Relaxed structures from a DFT study of Re on B's site in BN (F-43m)

They can include metastable forms and reference structures, such as a clean host or a free molecule. Learned potentials proposed many of the starting structures, and made any amorphous part.

A periodic cell (B63N64Re, charge -3, atomic moments summing to 0.7 μB), relaxed in r2SCAN with forces of up to 0.63 eV/Å left:
128
Lattice="-7.2194 0 7.2194 0 7.2194 7.2194 -7.2194 7.2194 0" pbc="T T T"
N -2.702 2.711 2.7
N -4.51 4.518 2.7
N -6.319 6.326 2.706
N -8.113 8.121 2.706
B -3.608 3.612 3.607
B -5.425 5.419 3.604
B -7.22 7.22 3.601
B -9.021 9.014 3.604
N -4.506 2.715 4.506
N -6.317 4.519 4.505
N -2.701 4.519 4.508
N -8.12 6.319 4.505
N -4.513 6.321 4.505
N -9.921 8.123 4.505
N -6.313 8.128 4.507
N -8.119 9.926 4.504
B -5.421 3.617 5.413
B -7.22 5.411 5.405
B -3.608 5.423 5.416
B -9.029 7.219 5.405
B -5.412 7.224 5.408
B -10.823 9.018 5.413
B -7.216 9.028 5.408
B -9.018 10.83 5.416
B -5.675 0.201 5.685
B -7.016 1.544 5.688
N -6.27 2.754 6.347
N -8.118 4.519 6.305
N -4.506 4.524 6.309
N -9.921 6.322 6.305
N -6.314 6.323 6.311
N -2.722 6.324 6.313
N -8.117 8.125 6.31
N -4.515 8.128 6.307
N -11.686 8.17 6.347
N -9.916 9.933 6.309
N -6.311 9.925 6.307
N -8.117 11.716 6.312
B -7.211 3.615 7.207
B -9.024 5.417 7.204
B -5.409 5.419 7.218
B -10.825 7.23 7.207
B -7.216 7.224 7.217
B -3.61 7.226 7.22
B -9.021 9.03 7.218
B -5.41 9.029 7.218
B -10.821 10.838 7.225
B -7.214 10.83 7.22
B -12.572 9.088 7.277
B -9.047 12.61 7.258
N -8.118 2.723 8.11
N -9.922 4.519 8.116
N -6.312 4.524 8.121
N -11.719 6.322 8.109
N -8.117 6.323 8.115
N -4.513 6.32 8.116
N -9.916 8.128 8.121
N -6.315 8.125 8.114
N -2.725 8.125 8.116
N -8.119 9.926 8.117
N -4.512 9.928 8.118
N -11.68 9.979 8.138
N -9.954 11.705 8.11
N -6.314 11.714 8.117
N -13.347 8.314 8.301
N -8.305 13.349 8.293
B -9.015 3.617 9.014
B -10.824 5.425 9.015
B -7.208 5.424 9.026
B -9.016 7.232 9.026
B -5.409 7.224 9.03
B -12.611 7.254 9.044
B -14.407 9.047 9.04
B -10.813 9.044 9.028
B -7.216 9.031 9.03
B -3.613 9.014 9.021
B -12.616 10.846 9.029
B -9.027 10.832 9.027
B -5.425 10.827 9.021
B -10.827 12.633 9.027
B -7.258 12.62 9.03
B -9.035 14.402 9.027
N -8.118 4.522 9.924
N -9.919 6.323 9.923
N -6.31 6.321 9.919
N -11.699 8.128 9.948
N -8.118 8.13 9.919
N -4.507 8.125 9.916
N -9.932 9.933 9.907
N -6.315 9.932 9.916
N -13.533 9.959 9.947
N -11.727 11.728 9.907
N -8.117 11.714 9.937
N -9.943 13.543 9.935
B -9.012 5.428 10.836
B -10.83 7.238 10.82
B -7.197 7.244 10.837
B -12.624 9.036 10.827
B -5.417 9.022 10.82
B -9.009 9.071 10.832
B -14.422 10.828 10.818
B -10.819 10.841 10.817
B -7.259 10.815 10.839
B -9.032 12.628 10.82
B -12.589 12.65 10.833
B -10.843 14.401 10.838
N -8.187 10.012 11.643
N -11.647 13.473 11.644
N -8.107 6.333 11.741
N -9.971 8.133 11.681
N -6.297 8.142 11.662
N -11.73 9.93 11.719
N -13.528 11.687 11.679
N -9.924 11.736 11.719
B -9.098 7.277 12.594
B -10.833 9.043 12.621
B -12.616 10.826 12.621
B -9.015 10.824 12.585
B -14.383 12.56 12.594
B -10.835 12.644 12.585
N -8.406 8.346 13.342
N -13.316 13.248 13.341
N -9.972 9.975 13.529
N -11.683 11.685 13.529
Re -7.173 7.248 14.311
B -9.082 9.066 14.404
B -10.825 10.833 14.417
B -12.593 12.574 14.403

A periodic cell (B63N64Re, charge -3, atomic moments summing to 2.3 μB), relaxed in r2SCAN with forces of up to 0.59 eV/Å left:
128
Lattice="-7.2194 0 7.2194 0 7.2194 7.2194 -7.2194 7.2194 0" pbc="T T T"
N -2.707 2.714 2.701
N -4.515 4.52 2.7
N -6.321 6.329 2.715
N -8.12 8.126 2.71
B -1.799 1.805 3.603
B -3.614 3.616 3.608
B -5.43 5.423 3.607
B -7.22 7.224 3.602
N -4.513 2.712 4.507
N -6.322 4.517 4.506
N -2.707 4.519 4.506
N -8.123 6.322 4.506
N -4.517 6.32 4.506
N -9.921 8.13 4.504
N -6.316 8.131 4.509
N -8.123 9.932 4.506
B -5.432 3.61 5.416
B -7.221 5.409 5.406
B -3.617 5.424 5.417
B -9.023 7.222 5.405
B -5.414 7.225 5.407
B -10.823 9.025 5.419
B -7.218 9.034 5.407
B -9.018 10.837 5.418
B -7.003 1.477 5.743
N -6.279 2.738 6.344
N -8.118 4.515 6.306
N -4.515 4.52 6.308
N -9.913 6.318 6.308
N -6.319 6.324 6.311
N -2.737 6.321 6.308
N -11.688 8.125 6.316
N -8.12 8.128 6.311
N -4.52 8.131 6.308
N -9.921 9.935 6.309
N -6.315 9.93 6.308
N -8.121 11.725 6.314
B -7.213 3.603 7.206
B -3.608 3.62 7.224
B -9.018 5.41 7.209
B -5.414 5.415 7.215
B -1.832 5.415 7.241
Re -14.326 7.213 7.173
B -10.815 7.224 7.217
B -7.219 7.225 7.216
B -3.616 7.226 7.215
B -9.023 9.036 7.22
B -5.414 9.034 7.216
B -7.22 10.839 7.216
B -12.601 9.063 7.26
N -8.12 2.717 8.111
N -9.92 4.516 8.118
N -6.315 4.521 8.119
N -11.702 6.323 8.116
N -8.118 6.322 8.116
N -4.52 6.322 8.116
N -9.913 8.13 8.121
N -6.319 8.128 8.115
N -2.736 8.132 8.12
N -8.123 9.933 8.118
N -4.517 9.933 8.118
N -11.679 9.971 8.125
N -9.962 11.713 8.109
N -6.321 11.726 8.109
N -8.343 13.387 8.288
N -13.316 8.348 8.357
B -9.016 3.613 9.013
B -10.821 5.426 9.016
B -7.215 5.418 9.023
B -3.615 5.417 9.024
B -9.019 7.232 9.03
B -5.414 7.226 9.025
B -1.838 7.201 9.037
B -12.613 7.253 9.049
B -10.816 9.044 9.03
B -7.222 9.036 9.031
B -3.618 9.026 9.018
B -14.409 9.052 9.047
B -12.623 10.84 9.025
B -9.034 10.841 9.025
B -5.43 10.835 9.019
B -7.257 12.651 9.016
N -8.122 4.518 9.92
N -9.921 6.321 9.923
N -6.315 6.319 9.916
N -8.119 8.134 9.922
N -4.514 8.132 9.918
N -9.936 9.938 9.908
N -6.323 9.934 9.921
N -11.732 11.74 9.917
N -8.125 11.729 9.93
N -9.964 13.548 9.948
N -11.686 8.129 9.962
N -13.534 9.973 9.959
B -7.208 3.616 10.824
B -9.015 5.43 10.827
B -5.403 5.415 10.818
B -10.825 7.239 10.828
B -7.214 7.236 10.835
B -3.606 7.216 10.82
B -12.622 9.038 10.828
B -5.432 9.028 10.828
B -9.014 9.069 10.841
B -10.823 10.839 10.82
B -7.267 10.82 10.841
B -9.033 12.635 10.819
N -8.194 10.013 11.644
N -8.121 6.33 11.716
N -9.966 8.13 11.691
N -6.279 8.098 11.696
N -11.73 9.935 11.722
N -13.535 11.698 11.684
N -9.935 11.749 11.719
N -11.675 13.533 11.682
B -9.07 7.262 12.612
B -10.83 9.039 12.621
B -12.622 10.83 12.621
B -9.013 10.818 12.591
B -14.412 12.62 12.612
B -10.813 12.628 12.615
B -12.59 14.405 12.59
N -13.28 13.284 13.292
N -8.389 8.301 13.376
N -9.97 9.969 13.528
N -11.68 11.691 13.529
B -9.077 9.057 14.401
B -10.823 10.831 14.42
B -12.598 12.605 14.406

A periodic cell (B63N64Re, charge -1, atomic moments summing to 0.7 μB), relaxed in r2SCAN with forces of up to 0.30 eV/Å left:
128
Lattice="-7.2194 0 7.2194 0 7.2194 7.2194 -7.2194 7.2194 0" pbc="T T T"
B -3.608 1.802 1.806
B -5.413 3.607 1.805
N -2.702 2.706 2.708
N -4.507 4.512 2.707
N -6.314 6.317 2.713
N -8.113 8.116 2.716
B -5.412 1.802 3.614
B -3.605 3.609 3.612
B -5.414 5.418 3.611
B -7.214 7.217 3.61
B -9.016 9.019 3.612
N -4.508 2.706 4.514
N -6.312 4.514 4.51
N -2.701 4.513 4.514
N -8.12 6.315 4.512
N -4.51 6.316 4.511
N -9.922 8.121 4.511
N -6.312 8.122 4.513
N -8.118 9.924 4.512
B -5.413 3.611 5.418
B -7.217 5.414 5.413
B -3.606 5.417 5.418
B -9.021 7.218 5.414
B -5.411 7.219 5.414
B -10.823 9.018 5.42
B -7.215 9.024 5.415
B -9.016 10.826 5.42
N -6.322 2.712 6.315
N -8.122 4.515 6.312
N -4.509 4.514 6.313
N -9.921 6.314 6.314
N -6.314 6.317 6.316
N -2.706 6.325 6.316
N -11.718 8.113 6.321
N -8.118 8.12 6.317
N -4.512 8.124 6.314
N -9.922 9.925 6.316
N -6.311 9.923 6.315
N -8.11 11.718 6.322
B -7.219 3.608 7.221
B -9.023 5.414 7.22
B -5.41 5.414 7.22
B -10.824 7.216 7.223
B -7.216 7.219 7.221
B -3.604 7.222 7.222
B -9.022 9.025 7.222
B -5.41 9.025 7.222
B -10.826 10.829 7.226
B -7.212 10.827 7.225
B -12.598 9.039 7.255
B -9.035 12.598 7.258
N -8.12 2.716 8.118
N -9.923 4.514 8.123
N -6.313 4.513 8.121
N -11.718 6.316 8.121
N -8.118 6.317 8.121
N -4.51 6.317 8.121
N -9.921 8.123 8.123
N -6.314 8.121 8.122
N -2.71 8.123 8.118
N -8.119 9.924 8.123
N -4.51 9.925 8.124
N -11.7 9.956 8.122
N -9.953 11.703 8.123
N -6.311 11.72 8.122
N -13.364 8.268 8.29
N -8.261 13.362 8.294
B -9.018 3.613 9.025
B -10.823 5.418 9.023
B -7.217 5.414 9.026
B -12.608 7.239 9.048
B -9.022 7.22 9.026
B -5.41 7.22 9.027
B -10.824 9.029 9.028
B -7.216 9.025 9.027
B -12.628 10.833 9.029
B -9.027 10.825 9.029
B -10.832 12.629 9.029
B -14.403 9.037 9.055
B -7.235 12.607 9.051
B -9.033 14.405 9.056
N -8.119 4.514 9.928
N -9.922 6.316 9.925
N -6.314 6.317 9.927
N -11.707 8.122 9.947
N -8.122 8.125 9.925
N -4.51 8.123 9.927
N -9.929 9.93 9.92
N -6.312 9.926 9.926
N -11.73 11.731 9.923
N -8.119 11.708 9.947
N -13.532 9.952 9.951
N -9.951 13.534 9.951
B -9.018 5.416 10.833
B -10.84 7.226 10.816
B -7.217 7.221 10.837
B -12.628 9.028 10.833
B -9.035 9.038 10.81
B -14.429 10.826 10.828
B -10.83 10.832 10.826
B -7.224 10.842 10.817
B -12.625 12.627 10.822
B -9.026 12.63 10.832
B -10.824 14.431 10.828
N -8.117 6.324 11.735
N -9.98 8.129 11.675
N -6.32 8.121 11.734
N -11.733 9.929 11.725
N -8.125 9.982 11.674
N -13.529 11.698 11.697
N -9.927 11.735 11.725
N -11.696 13.531 11.696
B -9.1 7.258 12.565
B -10.846 9.039 12.625
B -7.253 9.103 12.566
B -12.624 10.822 12.63
B -9.037 10.847 12.623
B -14.389 12.584 12.618
B -10.821 12.626 12.629
B -12.585 14.392 12.618
N -8.387 8.395 13.28
N -13.337 13.337 13.381
N -9.98 9.982 13.534
N -11.699 11.701 13.536
Re -7.31 7.304 14.297
B -9.084 9.089 14.416
B -10.837 10.84 14.433
B -12.597 12.599 14.42

A periodic cell (B63N64Re, charge +1, atomic moments summing to 1 μB), relaxed in r2SCAN with forces of up to 0.32 eV/Å left:
128
Lattice="-7.2194 0 7.2194 0 7.2194 7.2194 -7.2194 7.2194 0" pbc="T T T"
Re -7.215 7.217 0.015
B -1.806 3.609 1.806
B -3.6 5.405 1.807
N -2.707 2.704 2.704
N -4.512 4.509 2.703
N -6.318 6.318 2.704
N -8.119 8.115 2.704
B -1.807 1.807 3.613
B -3.609 3.607 3.608
B -9.03 5.408 3.622
B -5.411 5.406 3.613
B -1.806 5.406 3.602
B -7.219 7.216 3.615
B -3.608 7.214 3.608
B -5.408 9.024 3.622
B -7.218 10.827 3.609
N -4.511 2.704 4.508
N -6.316 4.508 4.508
N -2.707 4.509 4.507
N -8.122 6.313 4.509
N -4.513 6.311 4.507
N -9.924 8.121 4.507
N -6.316 8.119 4.509
N -8.122 9.924 4.508
B -3.601 1.807 5.407
B -5.412 3.61 5.409
B -1.807 3.603 5.408
B -10.811 5.406 5.407
B -7.218 5.412 5.414
B -3.618 5.405 5.407
B -9.021 7.219 5.413
B -5.416 7.213 5.413
B -7.22 9.02 5.414
B -3.626 9.025 5.407
B -5.409 10.812 5.409
N -6.319 2.702 6.317
N -8.122 4.508 6.312
N -4.514 4.508 6.311
N -9.923 6.313 6.312
N -6.317 6.313 6.312
N -2.713 6.314 6.312
N -11.724 8.118 6.312
N -8.12 8.118 6.313
N -4.515 8.119 6.312
N -9.924 9.924 6.31
N -6.316 9.923 6.312
N -8.119 11.729 6.317
B -7.219 3.612 7.217
B -3.609 3.606 7.215
B -9.021 5.412 7.219
B -5.417 5.412 7.215
B -10.818 7.216 7.217
B -7.219 7.216 7.217
B -3.62 7.215 7.217
B -9.021 9.02 7.215
B -5.417 9.02 7.219
B -12.571 9.08 7.229
B -7.22 10.82 7.217
B -3.61 10.826 7.217
B -9.085 12.571 7.229
N -8.118 2.702 8.113
N -9.924 4.507 8.119
N -6.316 4.508 8.118
N -11.723 6.314 8.117
N -8.12 6.313 8.117
N -4.515 6.312 8.118
N -9.923 8.119 8.118
N -6.317 8.118 8.117
N -2.714 8.118 8.117
N -8.122 9.923 8.118
N -4.514 9.925 8.118
N -11.699 9.952 8.122
N -9.958 11.699 8.123
N -6.319 11.729 8.113
N -13.346 8.282 8.29
N -8.313 13.369 8.291
B -5.409 3.619 9.026
B -7.22 5.412 9.02
B -3.627 5.406 9.028
B -9.021 7.213 9.02
B -5.417 7.218 9.021
B -10.81 9.025 9.028
B -7.218 9.02 9.02
B -3.618 9.027 9.027
B -9.029 10.812 9.026
B -5.412 10.822 9.026
B -12.564 7.23 9.087
B -14.422 9.075 9.076
B -7.235 12.576 9.075
B -9.094 14.421 9.088
N -8.121 4.507 9.921
N -9.924 6.31 9.922
N -6.316 6.313 9.921
N -8.122 8.118 9.921
N -4.513 8.121 9.922
N -13.532 9.949 9.95
N -9.925 9.924 9.923
N -6.316 9.924 9.921
N -11.732 11.727 9.923
N -8.125 11.702 9.949
N -11.695 8.122 9.955
N -9.962 13.529 9.956
B -5.408 5.407 10.812
B -7.219 7.216 10.819
B -3.611 7.218 10.828
B -9.029 9.024 10.812
B -5.412 9.026 10.821
B -10.829 10.826 10.827
B -7.22 10.825 10.827
N -8.12 6.316 11.724
N -9.958 8.122 11.696
N -6.318 8.116 11.724
N -11.732 9.924 11.727
N -8.125 9.947 11.702
N -13.532 11.705 11.703
N -9.925 11.726 11.727
N -11.7 13.528 11.697
B -9.087 7.23 12.567
B -7.235 9.071 12.578
B -9.029 10.838 12.628
B -14.423 12.58 12.579
B -12.57 14.421 12.568
N -8.302 8.276 13.363
N -13.357 13.376 13.364
N -9.958 9.951 13.529
N -11.7 11.701 13.528
B -9.087 9.081 14.417
B -12.572 12.571 14.418

A periodic cell (B63N64Re, charge +3, atomic moments summing to 1 μB), relaxed in r2SCAN with forces of up to 0.14 eV/Å left:
128
Lattice="-7.2194 0 7.2194 0 7.2194 7.2194 -7.2194 7.2194 0" pbc="T T T"
B -1.889 1.879 0.044
B -3.614 3.606 0.018
B -5.338 5.334 0.043
Re -7.223 7.216 0.033
B -3.629 1.814 1.816
B -5.407 3.594 1.816
B -1.82 3.619 1.816
B -3.598 5.399 1.816
B -1.892 0.015 1.888
B -0.022 1.881 1.888
B -7.205 5.332 1.889
B -5.335 7.198 1.888
N -2.713 2.706 2.705
N -4.514 4.507 2.705
N -6.318 6.311 2.712
N -8.128 8.121 2.712
B -3.615 0.007 3.608
B -1.821 1.814 3.625
B -7.213 3.606 3.608
B -3.613 3.607 3.609
B -0.014 3.607 3.608
B -9.032 5.409 3.63
B -5.406 5.399 3.625
B -1.822 5.397 3.586
B -7.223 7.216 3.631
B -3.612 7.206 3.608
B -5.415 9.023 3.63
N -4.513 2.707 4.504
N -6.318 4.507 4.509
N -2.713 4.506 4.504
N -8.126 6.314 4.511
N -4.516 6.309 4.509
N -9.931 8.123 4.509
N -6.321 8.118 4.511
N -8.129 9.925 4.509
B -5.342 0.029 5.324
B -7.191 1.877 5.323
B -0.036 5.336 5.323
B -1.885 7.184 5.324
B -3.599 1.815 5.401
B -9.025 3.622 5.409
B -5.406 3.619 5.402
B -1.821 3.594 5.402
B -10.816 5.415 5.408
B -7.219 5.415 5.417
B -3.629 5.398 5.401
B -9.024 7.221 5.416
B -5.422 7.211 5.416
B -7.227 9.018 5.417
B -3.63 9.017 5.408
B -5.421 10.81 5.409
N -6.319 2.704 6.31
N -8.125 4.508 6.313
N -4.516 4.507 6.31
N -9.93 6.315 6.312
N -6.321 6.313 6.313
N -2.717 6.31 6.308
N -11.73 8.123 6.308
N -8.126 8.119 6.313
N -4.517 8.118 6.312
N -9.93 9.925 6.31
N -6.321 9.924 6.312
N -8.127 11.728 6.31
B -5.34 1.877 7.192
B -7.221 3.624 7.214
B -3.614 3.606 7.208
B -1.887 5.336 7.191
B -9.024 5.415 7.218
B -5.422 5.414 7.213
B -10.813 7.218 7.214
B -7.223 7.216 7.216
B -3.634 7.214 7.214
B -9.025 9.018 7.213
B -5.423 9.017 7.218
B -7.225 10.808 7.214
N -8.124 2.702 8.119
N -9.93 4.507 8.119
N -6.321 4.508 8.116
N -11.731 6.312 8.121
N -8.126 6.312 8.115
N -4.516 6.314 8.116
N -9.93 8.118 8.116
N -6.32 8.12 8.115
N -2.716 8.12 8.121
N -11.714 9.943 8.121
N -8.126 9.925 8.116
N -4.516 9.925 8.119
N -9.951 11.708 8.121
N -6.322 11.73 8.119
N -13.379 8.261 8.283
N -8.287 13.39 8.284
B -5.417 3.624 9.025
B -7.226 5.414 9.015
B -3.633 5.41 9.026
B -9.025 7.212 9.015
B -5.422 7.22 9.015
B -10.814 9.022 9.026
B -7.22 9.018 9.015
B -9.03 10.808 9.025
N -8.129 4.506 9.918
N -9.932 6.309 9.919
N -6.32 6.313 9.916
N -8.126 8.119 9.916
N -4.515 8.123 9.919
N -13.537 9.946 9.948
N -9.929 9.923 9.922
N -6.318 9.927 9.918
N -11.737 11.728 9.922
N -8.129 11.706 9.949
N -11.709 8.12 9.951
N -9.957 13.531 9.951
B -5.417 5.411 10.807
B -7.223 7.216 10.797
B -9.03 9.021 10.807
B -5.405 9.036 10.806
B -10.833 10.826 10.828
N -8.133 6.305 11.705
N -9.951 8.117 11.704
N -6.313 8.128 11.706
N -11.735 9.924 11.732
N -8.126 9.942 11.705
N -13.54 11.71 11.705
N -9.931 11.727 11.732
N -11.715 13.534 11.703
N -8.235 8.213 13.353
N -13.43 13.439 13.352
N -9.94 9.932 13.528
N -11.725 11.72 13.528

A periodic cell (B63N64Re, charge +2, net moment 2 μB), relaxed in HSE06:
128
Lattice="-7.2194 0 7.2194 0 7.2194 7.2194 -7.2194 7.2194 0" pbc="T T T"
B -1.873 1.871 0.002
B -3.61 3.609 0.005
B -5.347 5.346 0.002
Re -7.219 7.219 0.028
B -3.621 1.812 1.813
B -5.407 3.598 1.813
B -1.814 3.619 1.813
B -3.6 5.405 1.813
B -1.878 0.003 1.874
B -0.004 1.876 1.873
B -5.343 7.214 1.874
N -2.709 2.708 2.706
N -4.511 4.51 2.707
N -6.319 6.317 2.708
N -8.121 8.12 2.708
B -3.612 0.005 3.611
B -5.407 1.812 3.599
B -1.814 1.813 3.619
B -7.215 3.607 3.611
B -3.61 3.609 3.61
B -0.006 3.61 3.611
B -9.028 5.411 3.627
B -5.406 5.405 3.619
B -1.813 5.406 3.599
B -7.22 7.218 3.624
B -3.609 7.213 3.611
B -5.412 9.026 3.627
N -4.511 2.708 4.508
N -6.316 4.512 4.51
N -2.709 4.51 4.508
N -8.122 6.316 4.511
N -4.514 6.314 4.51
N -9.926 8.123 4.51
N -6.318 8.121 4.512
N -8.124 9.925 4.51
B -5.351 0.006 5.347
B -7.214 1.868 5.347
B -0.006 5.349 5.347
B -1.87 7.212 5.347
B -3.599 1.812 5.406
B -9.027 3.625 5.412
B -5.407 3.619 5.405
B -1.814 3.599 5.405
B -10.814 5.411 5.412
B -7.217 5.417 5.417
B -3.621 5.405 5.406
B -9.022 7.221 5.417
B -5.418 7.215 5.417
B -7.223 9.02 5.417
B -3.626 9.025 5.413
B -5.413 10.812 5.413
N -6.317 2.711 6.314
N -8.122 4.513 6.315
N -4.513 4.512 6.312
N -9.925 6.316 6.315
N -6.318 6.316 6.315
N -2.713 6.315 6.314
N -11.726 8.122 6.314
N -8.122 8.121 6.315
N -4.515 8.12 6.315
N -9.926 9.925 6.312
N -6.318 9.924 6.315
N -8.123 11.726 6.314
B -5.345 1.874 7.211
B -7.219 3.624 7.218
B -3.61 3.608 7.212
B -1.876 5.344 7.211
B -9.021 5.417 7.222
B -5.418 5.416 7.216
B -10.814 7.219 7.218
B -7.22 7.218 7.219
B -3.626 7.218 7.218
B -9.022 9.021 7.216
B -5.418 9.02 7.222
B -7.221 10.813 7.218
N -8.122 2.711 8.119
N -9.927 4.512 8.122
N -6.317 4.513 8.119
N -11.727 6.316 8.119
N -8.122 6.316 8.119
N -4.515 6.316 8.119
N -9.925 8.121 8.119
N -6.318 8.12 8.119
N -2.713 8.121 8.119
N -8.123 9.924 8.12
N -4.513 9.925 8.121
N -11.706 9.952 8.124
N -9.954 11.704 8.124
N -6.318 11.726 8.119
N -13.374 8.281 8.273
N -8.285 13.375 8.273
B -5.412 3.627 9.027
B -7.222 5.417 9.021
B -3.628 5.411 9.027
B -9.022 7.216 9.021
B -5.418 7.221 9.021
B -10.812 9.026 9.027
B -7.217 9.02 9.021
B -9.028 10.81 9.027
B -7.217 12.561 9.093
N -8.124 4.512 9.924
N -9.926 6.314 9.924
N -6.318 6.316 9.922
N -8.122 8.121 9.922
N -4.513 8.123 9.924
N -9.926 9.925 9.926
N -6.316 9.925 9.924
N -11.733 11.731 9.925
N -11.705 8.124 9.951
N -13.534 9.952 9.95
N -8.125 11.704 9.951
N -9.954 13.533 9.951
B -5.413 5.412 10.813
B -7.22 7.218 10.813
B -9.027 9.025 10.814
B -10.83 10.828 10.83
N -8.123 6.315 11.723
N -9.95 8.123 11.707
N -6.317 8.122 11.723
N -11.732 9.925 11.731
N -8.125 9.947 11.708
N -13.534 11.708 11.707
N -9.927 11.731 11.73
N -11.71 13.533 11.707
N -8.267 8.263 13.384
N -13.393 13.393 13.384
N -9.95 9.949 13.533
N -11.709 11.708 13.533

A periodic cell (B63N64Re, charge +1, net moment 1 μB), relaxed in HSE06 with forces of up to 0.32 eV/Å left:
128
Lattice="-7.2194 0 7.2194 0 7.2194 7.2194 -7.2194 7.2194 0" pbc="T T T"
Re -7.215 7.217 0.014
B -1.808 3.611 1.807
B -3.601 5.407 1.807
N -2.707 2.704 2.703
N -4.511 4.508 2.703
N -6.318 6.317 2.704
N -8.119 8.114 2.704
B -1.808 1.805 3.612
B -3.609 3.606 3.607
B -0.001 3.607 3.608
B -9.029 5.407 3.622
B -5.41 5.407 3.612
B -1.808 5.407 3.602
B -7.219 7.216 3.614
B -3.608 7.215 3.608
B -5.409 9.024 3.622
N -4.511 2.704 4.507
N -6.315 4.509 4.508
N -2.707 4.508 4.507
N -8.121 6.313 4.509
N -4.513 6.312 4.508
N -9.924 8.12 4.508
N -6.316 8.118 4.509
N -8.122 9.923 4.508
B -3.602 1.806 5.407
B -9.028 3.62 5.409
B -5.41 3.611 5.408
B -1.808 3.601 5.408
B -10.813 5.407 5.409
B -7.217 5.412 5.413
B -3.616 5.407 5.407
B -9.021 7.218 5.413
B -5.417 7.214 5.413
B -7.221 9.02 5.413
B -3.626 9.025 5.408
B -5.41 10.812 5.409
N -6.319 2.704 6.316
N -8.121 4.51 6.312
N -4.513 4.509 6.31
N -9.922 6.313 6.312
N -6.317 6.314 6.313
N -2.714 6.315 6.313
N -11.723 8.117 6.313
N -8.12 8.118 6.313
N -4.516 8.119 6.312
N -9.924 9.923 6.31
N -6.317 9.922 6.312
N -8.119 11.728 6.316
B -7.218 3.612 7.217
B -3.609 3.606 7.214
B -9.021 5.412 7.219
B -5.417 5.412 7.215
B -10.817 7.216 7.216
B -7.219 7.216 7.217
B -3.62 7.215 7.216
B -9.021 9.02 7.215
B -5.417 9.02 7.219
B -12.57 9.081 7.228
B -7.219 10.819 7.217
B -3.609 10.825 7.218
B -9.087 12.57 7.228
N -8.119 2.704 8.113
N -9.924 4.508 8.119
N -6.316 4.51 8.117
N -11.723 6.314 8.116
N -8.12 6.314 8.117
N -4.515 6.313 8.118
N -9.922 8.119 8.118
N -6.317 8.118 8.117
N -2.714 8.117 8.116
N -8.121 9.922 8.118
N -4.513 9.923 8.119
N -11.7 9.953 8.122
N -9.958 11.698 8.123
N -6.319 11.727 8.113
N -13.355 8.278 8.279
N -8.302 13.371 8.28
B -5.41 3.621 9.026
B -7.22 5.412 9.02
B -3.627 5.407 9.027
B -9.021 7.214 9.021
B -5.417 7.218 9.02
B -10.811 9.025 9.027
B -7.217 9.02 9.02
B -3.617 9.025 9.026
B -9.028 10.811 9.026
B -5.41 10.821 9.026
B -12.568 7.231 9.083
B -14.424 9.076 9.076
B -7.232 12.574 9.077
B -9.089 14.42 9.083
N -8.122 4.509 9.922
N -9.924 6.312 9.922
N -6.316 6.313 9.921
N -8.121 8.119 9.921
N -4.514 8.12 9.922
N -13.532 9.949 9.949
N -9.925 9.924 9.923
N -6.316 9.923 9.922
N -11.733 11.728 9.924
N -8.125 11.701 9.949
N -11.698 8.122 9.953
N -9.959 13.529 9.953
B -5.41 5.408 10.813
B -7.219 7.216 10.819
B -3.61 7.217 10.827
B -9.028 9.024 10.813
B -5.411 9.024 10.821
B -10.829 10.826 10.827
B -7.218 10.825 10.827
N -8.12 6.316 11.725
N -9.956 8.122 11.699
N -6.318 8.115 11.724
N -11.732 9.924 11.727
N -8.126 9.948 11.702
N -13.532 11.703 11.702
N -9.926 11.727 11.728
N -11.701 13.529 11.699
B -9.084 7.232 12.571
B -7.233 9.073 12.577
B -14.424 12.579 12.578
B -12.574 14.42 12.572
N -8.293 8.274 13.373
N -13.365 13.379 13.375
N -9.956 9.951 13.529
N -11.701 11.7 13.53
B -9.086 9.081 14.418
B -12.571 12.571 14.418
